Task: estimate the HSE06+D3(BJ) result for Zr4N4AtI3 in Fmm2.
Answer: computed energy band gap 2.01 eV

Task: estimate the r2SCAN+D3(BJ) result for W2TaS2Se2Te2 in P3m1.
Answer: computed energy band gap 0.00 eV

Task: estimate the OFR2 result for Co2AuSn4 in R-3m, rhombohedral (at 10 GPa).
Answer: computed energy band gap 0.00 eV

Q: What does DD-r2SCANH give for CIN in Pmmn, orthorhombic?
A: The computed energy band gap is 7.10 eV.

Task: estimate the r2SCAN-L result for TiAlMo5 in Fmm2, orthorhombic (at 6 GPa).
Answer: computed energy band gap 0.00 eV

Task: estimate the HSE06 result for Al7P2As4Sb in R3m, rhombohedral (at 4 GPa).
Answer: computed energy band gap 0.69 eV

Task: estimate the HSE06+D3 result for C10H8 in P2_1/c, monoclinic (at 1 GPa).
Answer: computed energy band gap 3.88 eV
In experiments on C10H8 (P21/c) at ambient pressure, the band gap is 5.5 eV (upper end of the quoted range of measured gaps).

Task: estimate the optB88-vdW result for an atomically thin sheet of MoSSe.
Answer: computed energy band gap 1.50 eV

Q: What does HISS give for Ta2Ni3PdAu2 in Ibam (Ibam order with 25% unlike pairs)?
A: The computed energy band gap is 0.00 eV.

Task: estimate the HSE06 result for ordered Al0.5Ga0.5N in P-3m1, trigonal.
Answer: computed energy band gap 3.09 eV

Task: estimate the HSE06 result for Cu3GaTe4 in I-42m (on the lattice of Ag3GaTe4).
Answer: computed energy band gap 0.00 eV

Task: estimate the HSEsol result for IrGe in P63/mmc.
Answer: computed energy band gap 0.00 eV
Experiment gives IrGe (Pnma) a band gap of 0 eV (a metal, no gap).

Task: estimate the HSE06 result for anatase TiO2 in I41/amd (+3.38% shear strain between [001] and [100]).
Answer: computed energy band gap 3.70 eV
When unstrained TiO2 (anatase, I41/amd) is measured, the band gap is 3.3 eV (298 K, stated as direct).

Q: What does HSE06 give for Sn4HgSeTe4 in I4mm (+4.5% shear strain between [110] and [001])?
A: The computed energy band gap is 0.00 eV.

Task: estimate the r2SCAN result for Ba6HfTi3O14 in Amm2, orthorhombic.
Answer: computed energy band gap 2.35 eV

Q: What does PBEsol give for Cd5HgS3Se3 in P3m1?
A: The computed energy band gap is 0.29 eV.

Task: estimate the HSE06 result for A15 Ta3Sn (at 4 GPa).
Answer: computed energy band gap 0.00 eV
Measurements on Ta3Sn (A15, Pm-3n) at ambient pressure find a band gap of 0 eV (a metal, no gap).

Task: estimate the PBEsol result for Pt4CoAl5 in P4/mmm, tetragonal (+4.5% shear, axes [001] and [100]).
Answer: computed energy band gap 0.00 eV

Q: What does HSE06 give for BaZrV2O8 in P-3m1, trigonal?
A: The computed energy band gap is 4.53 eV.

Q: What does r2SCAN give for Cu2CaGeTe4 in I-4, tetragonal?
A: The computed energy band gap is 0.21 eV.

Task: estimate the SCAN result for Fe2N in P-3m1, trigonal.
Answer: computed energy band gap 0.00 eV

Task: estimate the HSEsol result for TaCo2 in Fd-3m, cubic.
Answer: computed energy band gap 0.00 eV

Task: estimate the vdW-DF2 result for Ga3AlSe3S in P3m1, trigonal (at 1.5 GPa).
Answer: computed energy band gap 1.09 eV

Task: estimate the LDA result for Ta5Mo in Cmmm, orthorhombic (at 16 GPa).
Answer: computed energy band gap 0.00 eV

Task: estimate the GLLB-SC result for akimotoite (MgSiO3) in R-3, rhombohedral (ε_[1-100] = -4.5%, uniaxial).
Answer: computed energy band gap 10.09 eV
In the lab, unstrained MgSiO3 (enstatite, Pbca) shows a band gap of 8.8 eV (300 K, normal-incidence specular reflectance).

Q: What does r2SCAN give for In2C3N6 in C2/m, monoclinic?
A: The computed energy band gap is 1.38 eV.

Q: What does HSE06 give for NaBaVF6 in P312, trigonal?
A: The computed energy band gap is 3.72 eV.

Task: estimate the HSE06 result for Sc3Y2Ga2N7 in R3m, rhombohedral (+2.4% (0001) biaxial strain).
Answer: computed energy band gap 1.43 eV

Task: estimate the HSE06 result for RuCoNiCu2Al5 in Amm2, orthorhombic (-3.6% [001] uniaxial strain, lateral dimensions fixed).
Answer: computed energy band gap 0.00 eV

Q: What does M08-HX give for Cu2ZnGeS4 in Aem2, orthorhombic?
A: The computed energy band gap is 4.75 eV.
When Cu2ZnGeS4 (phase not stated) is measured, the band gap is 1.95 eV.

Task: estimate the HISS result for Mg3Y2Lu2Co2 in C2/m, monoclinic (C2/m ordered phase, 75% dissimilar pairs).
Answer: computed energy band gap 0.00 eV

Task: estimate the HSE06 result for BeCu3O4 in P-43m.
Answer: computed energy band gap 0.00 eV